{"compound": "Nb₃SeTe₈", "space_group": "C2/m, no. 12", "method": "HSE06+D3(BJ)", "volume per atom [Å³/atom]": 25.2}
{"compound": "ScTaO₄ (scandium tantalate)", "space_group": "I4₁md, no. 109", "method": "HSE", "volume per atom [Å³/atom]": 11.9}
{"compound": "InY₂Zn", "space_group": "P4/mmm, no. 123", "system": "+1.2% [001] uniaxial strain", "method": "GGA-PBEsol", "volume per atom [Å³/atom]": 23.7}
{"compound": "TaNb2Cr2Mo", "space_group": "Cmmm", "system": "+1.2% biaxial strain in the (010) plane", "method": "TM", "volume per atom [Å³/atom]": 15.5}
{"compound": "FeAs₂ (iron diarsenide)", "space_group": "Pnnm, no. 58", "method": "MACE-MPA-0 (machine-learned potential)", "volume per atom [Å³/atom]": 14.9, "expt.": "volume 15.24 Å³/atom (diffraction)"}
{"compound": "Hg2SSe", "space_group": "R3m", "method": "PET-MAD-S 1.6 (machine-learned potential)", "volume per atom [Å³/atom]": 27.9}
{"compound": "Pd₅Pt", "space_group": "P4/mmm, no. 123", "method": "HSEsol", "remark": "doubtful: it relaxed to a cell whose proportions differ from the given one's by over 8%", "volume per atom [Å³/atom]": 14.5}
{"compound": "HfSnS3Se", "space_group": "Pm", "method": "HSE06+D3(BJ)", "volume per atom [Å³/atom]": 22.5}
{"compound": "Sb₂Se₂Te", "space_group": "R3̄m, no. 166", "system": "at 6 GPa", "method": "r2SCAN+D4", "volume per atom [Å³/atom]": 25.8, "expt.": "Sb2Se2Te (R3m) at ambient pressure: volume 28.79 Å³/atom (diffraction)"}
{"compound": "In2AlGaTe3Se", "space_group": "Cm", "method": "LDA", "volume per atom [Å³/atom]": 28.1}
{"compound": "As₃Ga₅PSb", "space_group": "R3m, no. 160", "method": "GFN1-xTB (tight binding)", "volume per atom [Å³/atom]": 24.7}
{"compound": "AgNi2Co3", "space_group": "P4/mmm", "method": "r²SCAN", "volume per atom [Å³/atom]": 11.9}
{"compound": "CsLuS2", "space_group": "P63/mmc", "method": "GGA-PBEsol", "volume per atom [Å³/atom]": 26.6}
{"compound": "Ag₂CuSbSe₄", "space_group": "I4̄, no. 82", "method": "SCAN0", "volume per atom [Å³/atom]": 25.5}
{"compound": "Al₂Ga₂P₃Sb", "space_group": "R3m, no. 160", "method": "LDA", "volume per atom [Å³/atom]": 21.8}
{"compound": "Cu₅W", "space_group": "P6̄2m, no. 189", "method": "r²SCAN", "volume per atom [Å³/atom]": 12.2}
{"compound": "As₂CaN₄", "space_group": "Cc, no. 9", "method": "GGA-PBEsol", "volume per atom [Å³/atom]": 13.7}
{"compound": "Ga5PAsSb3", "space_group": "R3m", "system": "+1% uniaxial strain along [11-20]", "method": "PET-OMat-S (machine-learned potential)", "volume per atom [Å³/atom]": 27.0}
{"compound": "AsCdNaO₄", "space_group": "I4̄, no. 82", "method": "r²SCAN", "volume per atom [Å³/atom]": 16.4, "expt.": "AsCdNaO4 (Pnma): volume 13.66 Å³/atom (293 K, diffraction)"}
{"compound": "K₄Sb₂Zn", "space_group": "R3̄m, no. 166", "system": "under biaxial strain of -2% in the (101̄0) plane", "method": "r2SCAN+D4", "volume per atom [Å³/atom]": 41.1}
{"compound": "AlCu₂W", "space_group": "P4mm, no. 99", "method": "LDA", "volume per atom [Å³/atom]": 12.7}
{"compound": "Cd₂InKSe₄", "space_group": "I4̄2m, no. 121", "method": "r2SCAN+D3(BJ)-ATM", "remark": "doubtful: it relaxed to a cell whose proportions differ from the given one's by over 8%", "volume per atom [Å³/atom]": 29.5}
{"compound": "At₂Cl₂Cs₂Pb", "space_group": "I4/mmm, no. 139", "system": "at 1.5 GPa", "method": "BEEF-vdW", "volume per atom [Å³/atom]": 44.5}
{"compound": "ScVO4", "space_group": "C2/m", "method": "GGA-PBEsol", "volume per atom [Å³/atom]": 12.5, "expt.": "ScVO4 (I41/amd): volume 11.72 Å³/atom (diffraction)"}
{"compound": "GeW₂", "space_group": "P3̄m1, no. 164", "method": "HSE", "volume per atom [Å³/atom]": 15.9}
{"compound": "Pd₂PtSn", "space_group": "P4/mmm, no. 123", "system": "under biaxial strain of -4.5% in the (001) plane", "method": "GGA-PBEsol", "volume per atom [Å³/atom]": 15.2}
{"compound": "Zr₂C (dizirconium carbide)", "space_group": "P4₂/mnm, no. 136", "method": "PET-OMat-S (machine-learned potential)", "volume per atom [Å³/atom]": 17.2}
{"compound": "Co₂GeNbSiTa", "space_group": "I4̄, no. 82", "method": "r²SCAN", "volume per atom [Å³/atom]": 14.9}
{"compound": "AlGaN₂", "space_group": "P3m1, no. 156", "system": "at 3 GPa", "method": "GGA-PBEsol", "volume per atom [Å³/atom]": 10.8}
{"compound": "In2Ga3As4Sb", "space_group": "R3m", "system": "-2% biaxial strain in the (0001) plane", "method": "PET-OMAD-S (machine-learned potential)", "volume per atom [Å³/atom]": 25.3}
{"compound": "Ge₂NbRh₃", "space_group": "P4/mmm, no. 123", "method": "r²SCAN", "volume per atom [Å³/atom]": 14.5}
{"compound": "AlGeLa₂", "space_group": "Amm2, no. 38", "method": "MS0", "volume per atom [Å³/atom]": 27.7}